Simulation summary

rhombohedral Sb2Te3 / r²SCANh / calculated band gap: 0.8 eV; vs measured: band gap 0.28 eV
Na6Si3OS8 in No. 14, on the r2SCAN structure / CAM-B3LYP / calculated band gap: 7.4 eV; vs measured: Na6Si3OS8 (monoclinic): band gap 3.57 eV